DFT results

Calculations on the Zr₃As₂(100) surface [Pnma] (10.5 Å thick layer) with r2SCAN+D3(BJ)-ATM yield a WF of 3.80 eV.

With HSE06, we obtain for Ge substituting for Ni in CuAl2-type Ta2Ni [I4/mcm] (1 in 8) a substitution energy E_sub of -0.89 eV.

Calculations on the Nb₂WSi₂(100) surface [P4/mbm] (9.8 Å thick layer) with WC yield a density of states within about 0.2 eV of the Fermi energy of 0.547 states/eV per atom.

With r²SCAN, we obtain for L10 CoPt [P4/mmm] a unit cell dimension a of 2.673 Å and a cell length c of 3.735 Å. As measured, it has a = 2.691, c = 3.684 Å (diffraction).

Calculations on Sn2OFBr [Cmme] with SevenNet-l3i5 (machine-learned potential) yield a mean atomic volume of 21.4 Å3/atom.

Calculations on a (010)-oriented film of SrNiF₄ (thickness t ≈ 7 Å (ordered-cell indices), Br substitution at the outermost F sites) with PBEsol+DMFT yield a largest paramagnetic-state d-shell local moment at long times of 1.913 μB and a largest instantaneous d-shell magnetic moment of 1.936 μB.

Calculations on HfNbCoSi₂ [C2/m] with PET-OMat-S (machine-learned potential) yield a mean atomic volume of 14.9 Å3/atom.

With HSEsol, we obtain for a neutral vacant Hf site (VHf) (13-fold site) in Hf₆PdIn₂ [P6̄2m] (27 atoms per supercell) a density of states within about 0.4 eV of the Fermi energy of 0.594 states/eV per atom.

With HSE06, we obtain for In substituting for Ge (site 1 of 6) in SnGe15 [P-42m] (6.67% In) a density of states within about 0.4 eV of the Fermi energy of 0.116 states/eV per atom.

Calculations on a neutral vacant C site (VC) in Sc₂CS [R3̄m] (28 atoms per supercell) with HSE06 yield a density of states within about 0.4 eV of the Fermi energy of 0.165 states/eV per atom.

Calculations on a Si atom occupying a C lattice site (SiC) in Hf₄GaGeC₂ [P6̄m2] (substituted fraction x = 1/8) with BEEF-vdW yield a density of states within about 0.4 eV of the Fermi energy of 0.349 states/eV per atom.

Calculations on MnNi₆Zn [P4/mmm] with PBEsol yield a density of states within about 0.4 eV of the Fermi energy of 1.191 states/eV per atom, a degree of spin polarisation around E_F of -3.19 % and a largest local spin magnetic moment μ_spin of 2.932 μB.

With HSE12s, we obtain for a (101)-oriented film of Rh₅Zn (slab thickness ca. 10 Å, Miller indices {331} in the underlying cubic lattice, Pt substitution at the outermost Rh positions) a density of states within about 0.2 eV of the Fermi energy of 0.678 states/eV per atom.

Calculations on a Re atom occupying a Ga lattice site (ReGa) in AgGaTe₂ [I4̄2d] (substituted fraction x = 1/8) with LDA yield a calculated HOMO-LUMO gap of 0.000 eV.

Calculations on the Hf₂Ti₄In₃(100) surface [C2/m] (20.7 Å thick layer) with r2SCAN+D3(BJ) yield a specific surface energy of 2.06 J/m².

Calculations on rock-salt TmAs [Fm3̄m] with PBEsol yield a mean atomic volume of 23.2 Å3/atom. When it is measured, the volume is 23.28 Å³/atom (diffraction).